Calculated properties

With PBEsol, we obtain for Zn6S3Se2Te [P3m1] (+1.5% biaxial strain in the (0001) plane, other dimensions held) a calculated smallest direct gap of 0.275 eV. With HSE06, we obtain for NaMgAsO4 [I-4, No. 82] a calculated smallest direct gap of 5.967 eV. Calculations on MgZn3O4 [P-4m2, No. 115] (+1% biaxial strain in the (001) plane) with N12-SX yield a calculated smallest direct gap of 3.088 eV. Experimentally, MgZn3O4 (alloy, P63mc) has a band gap of 3.83 eV (film, optical absorption). With HSE06+D3, we obtain for SiSe2 [Ibam, No. 72] a calculated smallest direct gap of 3.237 eV. Calculations on ScAlN2 [Cm, No. 8] (on the lattice of ScGaN2) with HISS yield a calculated smallest direct gap of 4.670 eV. With mBEEF, we obtain for Be2ZnCdSe4 [I-4, No. 82] a calculated smallest direct gap of 2.907 eV. Calculations on AgAlSe2 [P42/m] with PBEsol yield a calculated smallest direct gap of 2.787 eV. Experiment gives AgAlSe2 (I-42d) a band gap of 2.55 eV. With HSE06, we obtain for CuCd2InS4 [I-42m, No. 121] a calculated smallest direct gap of 1.505 eV. With r2SCAN, we obtain for In4AlP5 [R3m] (on the lattice of In4AlAs5) a calculated smallest direct gap of 0.774 eV. Experiment gives Al0.2In0.8P (P63mc) a band gap of 1.8 eV (nanostructure, 300 K, broad cathodoluminescence peak assigned to the shell). Calculations on MgAgAlTe3 [Cm, No. 8] with SCAN yield a calculated smallest direct gap of 1.137 eV. With rev-vdW-DF2, we obtain for MgZn4S5 [R3m, No. 160] (on the lattice of MgCd4S5) a calculated smallest direct gap of 1.278 eV. Calculations on SnS [Cmc2_1, No. 36] (at 4 GPa) with PBE0 yield a calculated smallest direct gap of 1.710 eV. When SnS (α, orthorhombic) at ambient pressure is measured, the smallest direct gap is 1.3 eV.